DFT results

We ran r2SCAN on TiAl2 (P4/nmm) and found that its V/N is 16 Å^3/atom. As measured, TiAl2 (Cmmm) has a volume of 16.09 Å³/atom (diffraction). We ran r2SCAN on Be$_2$SiON$_2$ (No. 26) and found that its V/N is 8 Å^3/atom.